{"compound": "CoMn2TiO6", "space_group": "#146", "method": "LDA", "computed electronic band gap [eV]": 0.0}
{"compound": "CdIn2SiO6", "space_group": "R3", "method": "HSE06", "computed electronic band gap [eV]": 2.9}
{"compound": "BaFeCoP2", "space_group": "I-4m2", "method": "LDA", "computed electronic band gap [eV]": 0.0}
{"compound": "NbPdSi", "space_group": "#62", "system": "biaxially strained by +2% in the (001) plane", "method": "HSE06", "computed electronic band gap [eV]": 0.0}
{"compound": "HfFe5", "space_group": "F-43m", "system": "+1% biaxial strain in the (001) plane", "method": "HSE06", "computed electronic band gap [eV]": 0.0}
{"compound": "Ti4ZrS10", "space_group": "P-3m1", "system": "on the lattice of Ti4ZrSe10", "method": "rev-vdW-DF2", "computed electronic band gap [eV]": 0.3}
{"compound": "Ca2RuZnO6", "space_group": "I4/m", "method": "PBEsol+DMFT", "computed electronic band gap [eV]": 0.0}
{"compound": "indium monosulfide", "space_group": "#164", "experiment": "InS (Pnnm): band gap 1.9 eV (single crystal, 300 K, optical measurements)", "method": "PBEsol+D3", "computed electronic band gap [eV]": 0.5}
{"compound": "SrSnF6", "space_group": "#148", "method": "HSE06", "computed electronic band gap [eV]": 8.0}
{"compound": "C8H8OS2", "space_group": "P-1", "method": "HISS", "remark": "doubtful: the cell may not be fully relaxed", "computed electronic band gap [eV]": 3.0}
{"compound": "scandium(III) selenide", "space_group": "#71", "system": "with the lattice vectors of Ag2Se3", "experiment": "unstrained Sc2Se3 (Fddd): band gap 2.13 eV", "method": "r²SCAN", "computed electronic band gap [eV]": 0.0}
{"compound": "InAl2As3", "space_group": "#8", "system": "Cm configuration", "method": "mBJ", "computed electronic band gap [eV]": 1.9}
{"compound": "TiCoCuZn", "space_group": "#216", "method": "HSE06", "computed electronic band gap [eV]": 0.0}
{"compound": "niobium(V) oxybromide", "space_group": "#39", "method": "DD-RSH-CAM", "computed electronic band gap [eV]": 4.0}
{"compound": "Ti2BiAs", "space_group": "#166", "system": "with the lattice vectors of Zr2BiAs", "method": "HSE06", "computed electronic band gap [eV]": 0.0}
{"compound": "CsRbNiH4", "space_group": "#119", "system": "with the lattice vectors of CsRbPdH4", "method": "B1WC", "computed electronic band gap [eV]": 2.7}